Task: estimate the DFT (LDA) result for κ-Fe₃AlC [Pm3̄m, cubic].
Answer: total magnetic moment per atom 0.66 Bohr magnetons per atom

Task: estimate the DFT (PBEsol) result for LaFeNi4 [P-6m2] (+1.2% biaxial strain in the (11-20) plane).
Answer: total magnetic moment per atom 0.62 Bohr magnetons per atom

Q: What does HSEsol give for TaVO₄ [Pmn2₁, orthorhombic] (on the lattice of TaNbO4)?
A: The total magnetic moment per atom is 0.33 Bohr magnetons per atom.

Task: estimate the DFT (LDA) result for alpha-MnS (remark: not the ground state).
Answer: total magnetic moment per atom 1.73 Bohr magnetons per atom

Q: What does rev-vdW-DF2 give for VReTe₄ [P6̄m2, hexagonal] (on the lattice of MoReTe4)?
A: The total magnetic moment per atom is 0.16 Bohr magnetons per atom.

Q: What does DFT (PBE) give for V₃W₆Co₃C₂ [Imm2, orthorhombic]?
A: The total magnetic moment per atom is 0.00 Bohr magnetons per atom.

Task: estimate the DFT (PBEsol) result for half-Heusler IrMnSb [F4̄3m, cubic] (+2.4% uniaxial strain along [001]).
Answer: total magnetic moment per atom 1.01 Bohr magnetons per atom
Experiment gives unstrained IrMnSb (C1_b half-Heusler, F-43m) a saturation moment per atom of 1.27 μB.

Q: What does DFT (PBE) give for VZr2N3 [I4/mmm]?
A: The total magnetic moment per atom is 0.27 Bohr magnetons per atom.

Q: What does rev-vdW-DF2 give for MoReTe4 [P-6m2]?
A: The total magnetic moment per atom is 0.07 Bohr magnetons per atom.

Task: estimate the PBE+D3(BJ) result for WVS₂Se₂ [P6̄m2, hexagonal] (+1% uniaxial strain along [1-100]).
Answer: total magnetic moment per atom 0.12 Bohr magnetons per atom

Task: estimate the DFT (PBEsol) result for Mn₃Fe₄Co [C2/m, monoclinic] (-2% uniaxial strain along [100]).
Answer: total magnetic moment per atom 1.69 Bohr magnetons per atom

Task: estimate the PBE+U result for SrGeCrNbO₆ [F4̄3m, cubic] (on the lattice of SrSnCrNbO6).
Answer: total magnetic moment per atom 0.30 Bohr magnetons per atom

Q: What does DFT (PBEsol) give for rock-salt ErSb [Fm-3m]?
A: The total magnetic moment per atom is 1.35 Bohr magnetons per atom.

Task: estimate the PW91+U result for NiO [R3̄m, rhombohedral] (+3% biaxial strain in the (0001) plane).
Answer: total magnetic moment per atom 0.00 Bohr magnetons per atom

Task: estimate the PBE+U result for Cs₂MnAs₂O₇ [Cc, monoclinic].
Answer: total magnetic moment per atom 0.00 Bohr magnetons per atom

Q: What does DFT (PBEsol) give for CuV₂Se₄ [Fd3̄m, cubic] (remark: not the ground state)?
A: The total magnetic moment per atom is 0.42 Bohr magnetons per atom.

Q: What does PW91 give for T-phase BiFeO₃ (on the lattice of BiRuO3)?
A: The total magnetic moment per atom is 0.75 Bohr magnetons per atom.
Experiment gives BiFeO3 (perovskite) a saturation moment per atom of 0.01 μB (in a saturating field, 5 K, weak ferromagnetism of canted antiferromagnet, epitaxial film, SQUID magnetometry).

Q: What does DFT (r2SCAN) give for CrAu₄ [I4/m, tetragonal] (+1% uniaxial strain along [100])?
A: The total magnetic moment per atom is 0.82 Bohr magnetons per atom.

Task: estimate the WC result for RuCoMnNi [Pmmm].
Answer: total magnetic moment per atom 0.60 Bohr magnetons per atom

Task: estimate the DFT (PBEsol) result for Cr₃TlB₄ [Pmmm, orthorhombic].
Answer: total magnetic moment per atom 0.10 Bohr magnetons per atom

Q: What does hybrid DFT (HSE06) give for Nb₂TiVS₈ [Cm, monoclinic]?
A: The total magnetic moment per atom is 0.17 Bohr magnetons per atom.

Q: What does WC give for calcite-type VBO3 [R-3c] (spins alternating (0001) planes)?
A: The total magnetic moment per atom is 0.00 Bohr magnetons per atom.
In experiments on VBO3 (R-3c), the net moment is 0.362 μB/atom (from static magnetisation).

Q: What does DFT (LDA) give for TiCrN₂ [Fd3̄m, cubic]?
A: The total magnetic moment per atom is 0.45 Bohr magnetons per atom.

Q: What does DFT (r2SCAN) give for Fe2Co3PtNi2 [Pmmm]?
A: The total magnetic moment per atom is 1.62 Bohr magnetons per atom.